Compound; Symmetry; System; Method; Remark; Result; observed
FeSi-type RuSi; P2₁3, no. 198; +3% [111] uniaxial strain; DFT (PBE); -; "lattice parameter a 4.761 Å; theoretical density 7.956 g/cm³; mean nearest-neighbour distance 2.397 Å; smallest first-neighbour distance of ruthenium 2.387 Å; distance from Ru to its farthest first-shell neighbor 2.972 Å; average transverse strain -0.667 %"; "unstrained RuSi (FeSi type (B20), P213): a = 4.73 Å; unstrained RuSi (cubic, T^4, P213): density = 8.3 g/cm³"
Ag5PS4Cl2; Amm2; -; DFT (r2SCAN); doubtful; directionally averaged hole effective mass (harmonic mean) 1.352 m_e; -
Fe₂SeTe; -; 2D sheet; RPBE; doubtful; "density of electronic states g(E) within roughly 0.2 eV on either side of the Fermi level 0.475 states/eV per atom; spin polarisation of the electronic states near the Fermi level -15.95 %"; -
GeSb2S4; R3m; -; rVV10; -; ΔHf -0.35 eV per atom; -
Li2TaNbO6; R-3; -1% uniaxial strain along [1-100]; DFT (PBEsol); -; mean atomic volume 10.5 Å³ per atom; -
orthorhombic Ti₂SeS; Imm2, no. 44; biaxially strained by +1.5% in the (100) plane; GFN1-xTB (tight binding); -; mean atomic volume 17.0 Å³ per atom; -
hexagonal GeSiO₄; P6₃, no. 173; -; DFT (PBE); -; "lattice parameter a 5.131 Å; c 8.950 Å; theoretical density 2.681 g/cm³; mean nearest-neighbour distance 1.646 Å; smallest first-neighbour distance of oxygen 1.615 Å; distance from O to its farthest first-shell neighbor 1.752 Å"; -
orthorhombic TaNbO₅; Pmn2₁, no. 31; under uniaxial strain of +1% in the [010] direction, other dimensions fixed; WC; -; calculated energy gap 1.96 eV; -
Bi2Sb2Se3STe2; Pm; +2.25% shear strain between [100] and [010]; PBE+D3(BJ); -; "energy difference ΔE with respect to the unstrained lattice 1.267 meV per atom; shear stress τ 0.635 GPa"; -
orthorhombic CaGa; Cmcm, no. 63; -; DFT-LDA; -; calculated energy gap 0.00 eV; -
monoclinic TaPt₃S₂Se₆; Pm, no. 6; biaxially strained by -1% in the (010) plane; PBE+D3(BJ); doubtful; density of electronic states g(E) within roughly 0.4 eV on either side of the Fermi level 0.264 states/eV per atom; -
HInO2; Pa-3; started as P213; SevenNet-l3i5 (machine-learned potential); -; mean atomic volume 9.8 Å³ per atom; HInO2 (Pmn21): volume = 9.80 Å³/atom (diffraction)
tetragonal Ba₂PbHf₃O₉; P4/mmm, no. 123; under 5 GPa; HSE06@PBE; -; calculated energy gap 5.02 eV; -
trigonal AuCuSnBi; P3m1, no. 156; -; DFT (PBEsol); -; ΔHf -0.07 eV per atom; -
W2Se3Te; -; sheet; HSE06@PBE; doubtful; ionization energy 4.89 eV; -
tetragonal Pb₂ZrTiO₆; P4mm, no. 99; -; r2SCAN0; -; calculated energy gap 3.93 eV; -
orthorhombic V₂GeO; Cmmm, no. 65; under 16 GPa; DFT (PBEsol); -; "lattice parameter a 4.783 Å; b 7.283 Å; c 2.554 Å; theoretical density 7.113 g/cm³; mean nearest-neighbour distance 2.068 Å; smallest first-neighbour distance of germanium 2.391 Å"; -
trigonal Co₂PdNi₃; P3m1, no. 156; biaxially strained by -3% in the (0001) plane; DFT-LDA; -; "density of electronic states g(E) within roughly 0.2 eV on either side of the Fermi level 1.154 states/eV per atom; spin polarisation of the electronic states near the Fermi level -69.86 %; maximum atom-resolved spin moment 1.672 μB"; -
tetragonal TiWAl₆; P4/mmm, no. 123; -2.4% (001) biaxial strain, out-of-plane dimension fixed; DFT (PBE); -; "density of electronic states g(E) within roughly 0.2 eV on either side of the Fermi level 0.302 states/eV per atom; energy difference ΔE with respect to the unstrained lattice 19.61 meV per atom; mean in-plane normal stress in the tension-positive convention -8.903 GPa"; -
monoclinic Hf₂ZrTiSi₄; Pm, no. 6; -; PET-OMAD-S (machine-learned potential); -; B0 144 GPa; -
tetragonal Fe₂Ni₃Ag₃; P4mm, no. 99; -; DFT (PBE); -; ΔHf 0.22 eV per atom; -
bcc Ni; -; -; DFT (PBE); -; "density of electronic states g(E) within roughly 0.2 eV on either side of the Fermi level 1.744 states/eV per atom; Fermi velocity averaged over the Fermi surface 2.524 10⁵ m/s; spin polarisation of the electronic states near the Fermi level -72.30 %; maximum atom-resolved spin moment 0.602 μB"; Ni (Fm-3m): ordered moment = 0.6 μB (for Ni, reduced to saturation at 0 K)
Ga2NP; P-4m2; -1.2% uniaxial strain along [100]; PET-MAD-S 1.6 (machine-learned potential); without LO-TO splitting; highest phonon wavenumber at q = 0 (without LO–TO splitting) 519 cm-1; -
orthorhombic Ga₈PAs₆Sb; Pmm2, no. 25; -; DFT (PBEsol); -; electron effective mass m* 0.03 m_e; -
hexagonal YTeCl; P6₃mc, no. 186; -; GW (G₀W₀@PBEsol); -; calculated energy gap 2.38 eV; -
trigonal Sn₄S₇Se; P3m1, no. 156; -; SevenNet-l3i5+D3(BJ) (machine-learned potential); -; ΔHf -0.51 eV per atom; -
rhombohedral Mo₆Cu₇; R3̄m, no. 166; -; MACE-MPA-0 (machine-learned potential); without LO-TO splitting; highest phonon wavenumber at q = 0 (without LO–TO splitting) 325 cm-1; -
trigonal W₃MoS₆Se₂; P3m1, no. 156; -; optB88-vdW; -; directionally averaged hole effective mass (harmonic mean) 0.812 m_e; -
Cd5ZnS6; R3; -1% biaxial strain in the (0001) plane; PBE0@PBE; -; calculated minimum vertical band gap 2.952 eV; -
tetragonal YSc₂InN₄; P4/mmm, no. 123; -; DFT (PBEsol); -; ΔHf -1.39 eV per atom; -
orthorhombic RbCaBr₂I; Pmma, no. 51; +2.4% [001] uniaxial strain; DFT-LDA; -; electron effective mass m* 0.34 m_e; -
cubic NbNiSi; F4̄3m, no. 216; under 6 GPa; revTPSS; -; "density of electronic states g(E) within roughly 0.2 eV on either side of the Fermi level 0.843 states/eV per atom; Fermi velocity averaged over the Fermi surface 3.379 10⁵ m/s"; -